Crystal & Space group & Case & Functional & Remark & Result & experiment \\
\hline
Pd3PtGe2Si2 & Pm & - & PBEsol & - & shortest Ge nearest-neighbour distance 2.471 Å; longest Ge bond length in the first coordination shell 2.890 Å & - \\
ordered WS0.5Se1.5 & C2/m & +4.5% shear, axes [010] and [100] & rev-vdW-DF2 & doubtful & effective mass of electrons 0.50 m_0 & - \\
Ni3Pd3FeV & P-4m2 & - & SevenNet-l3i5 (machine-learned potential) & - & lowest zone-center optical phonon frequency (negative if imaginary) 68.71 cm-1 & - \\
ordered W0.5Mo0.5B2 & R-3m & +1.5% biaxial strain parallel to (10-10) & PW91 & - & calculated bandgap 0.00 eV & - \\
ordered Ga0.5Al0.5As & P3m1 & +1.2% biaxial strain parallel to (0001) & PBE & - & harmonic average of the effective mass of holes over crystal directions 0.138 m_0; strain energy 3.030 meV atom⁻¹; mean biaxial stress (tension positive) 1.744 GPa & - \\
Sr2HfPbO6 & I4/m & - & WC & - & calculated bandgap 2.39 eV & - \\
Si3C2Ge & P3m1 & - & rev-vdW-DF2 & - & volume per atom 14.0 Å^3/atom & - \\
copper(II) chloride & P-3m1 & - & r2SCAN+D3(BJ) & doubtful: it includes the strain energy of another functional's geometry & energy relative to the P4/mmm phase -227.3 meV atom⁻¹ & - \\
Cd6S3SeTe2 & P3m1 & +1.5% biaxial strain parallel to (0001) & PBE & - & (0001) out-of-plane strain -1.282 % & - \\
WReS4 & - & sheet & MS2 & doubtful: the cell may not be fully relaxed & work function Φ 4.29 eV & - \\
ordered KCl0.5Br0.5 & R-3m & - & AM05 & - & effective mass of electrons 0.42 m_0 & - \\
PtFe4 & I4/mmm & - & EAM (force field) & without LO-TO splitting & highest-frequency Γ mode without LO–TO splitting 292 cm-1 & - \\
BiAg3Se3 & R3c & - & PBE & - & E_f -0.16 eV/atom & - \\
Te & C2/m & - & PBE+D3 & doubtful: it relaxed to a cell whose proportions differ from the given one's by over 8% & mean density of states in a window of roughly ±0.2 eV centred on EF 0.567 states/eV per atom; ⟨vF⟩ 9.098 10⁵ m/s & - \\
NiCoFeTi & Pmm2 & - & r2SCAN & doubtful & net spin moment 0.93 μB/atom & - \\
NbTaO5 & Pm & - & LDA & - & calculated bandgap 1.56 eV & - \\
2H-Si0.5Ge0.5 & - & - & GFN1-xTB (tight binding) & - & longitudinal wave velocity of the polycrystalline aggregate 5.914 km/s; transverse elastic wave velocity in the polycrystal 3.244 km/s; Debye temperature from elastic constants 377.7 K & - \\
α-quartz silica & P3221 & ε_[0001] = +1%, uniaxial & PBEsol & - & volume per atom 13.0 Å^3/atom & unstrained SiO2 (P3221): volume 12.54 Å³/atom (diffraction) \\
W4S5Se3 & Pm & +1% biaxial strain in the (001) plane & GFN1-xTB (tight binding) & doubtful: it relaxed to a cell whose proportions differ from the given one's by over 8% & calculated bandgap 1.48 eV & - \\
GaBNP & P-6m2 & -1.2% biaxial strain parallel to (0001) & PBE+D3(BJ) & - & lattice parameter along the a axis 3.161 Å; cell length c 6.715 Å; volumetric mass density 3.588 g/cc; ⟨dNN⟩ 1.825 Å; shortest P nearest-neighbour distance 1.825 Å; longest P bond length in the first coordination shell 1.825 Å & - \\
Bi4InAu3 & P-3m1 & - & PET-MAD-S 1.6 (machine-learned potential) & - & E_f 0.00 eV/atom & - \\
Mn3Co5 & Im-3m & - & PET-OMat-S (machine-learned potential) & - & volume per atom 11.6 Å^3/atom & - \\
ordered In0.5Ga0.5Sb & P3m1 & -3% biaxial strain parallel to (10-10) & LDA & - & volume per atom 29.6 Å^3/atom & - \\
CoNiCu & I4mm & - & MACE-MPA-0 (machine-learned potential) & - & c44 108.9 GPa; ν_VRH 0.302; longitudinal wave velocity of the polycrystalline aggregate 5.579 km/s; transverse elastic wave velocity in the polycrystal 2.973 km/s; Debye temperature from elastic constants 440.6 K & - \\
CuNiHf2 & Amm2 & - & SevenNet-0 (machine-learned potential) & - & volume per atom 16.7 Å^3/atom & - \\
Zn2NCl & R3m & +1% biaxial strain parallel to (0001) & PBE+D3(BJ) & - & lattice parameter along the a axis 3.477 Å; cell length c 19.18 Å; volumetric mass density 4.470 g/cc; ⟨dNN⟩ 2.056 Å; shortest Cl nearest-neighbour distance 2.438 Å; longest Cl bond length in the first coordination shell 2.438 Å & - \\
VInTe3 & P3m1 & -2% biaxial strain parallel to (0001) & LDA & - & mean density of states in a window of roughly ±0.2 eV centred on EF 0.686 states/eV per atom; spin polarization near EF 90.10 %; maximum site-projected spin moment 2.434 μ_B & - \\
PbAu2Sb2 & Cmcm & - & PET-MAD-S 1.6 (machine-learned potential) & - & lowest zone-center optical phonon frequency (negative if imaginary) -40.79 cm-1 & - \\
matlockite (PbFCl) & - & - & HSE06 & - & calculated minimum direct band gap 4.645 eV & band gap 5.2 eV (single crystal, reflection spectroscopy) \\
Sn2GeSb & Cm & - & PBE+D3 & - & lowest zone-center optical phonon frequency (negative if imaginary) 29.91 cm-1 & - \\
MnLi2Cl4 & Fmmm & -1.5% biaxial strain parallel to (001) & PBEsol & doubtful & effective mass of electrons 6.36 m_0 & - \\
LaTaO4 & P2/c & +1% uniaxial strain along [001], other dimensions held & PBE0 & - & calculated bandgap 6.28 eV & - \\